Computed values

zinc blende gallium arsenide, +1% biaxial strain in the (110) plane by GFN1-xTB (tight binding) (remark: without LO-TO splitting) → highest Γ-point phonon frequency 211 cm-1 [measured: unstrained GaAs (F-43m): highest zone-centre phonon = 268.2 cm⁻¹ (far-infrared ellipsometry)]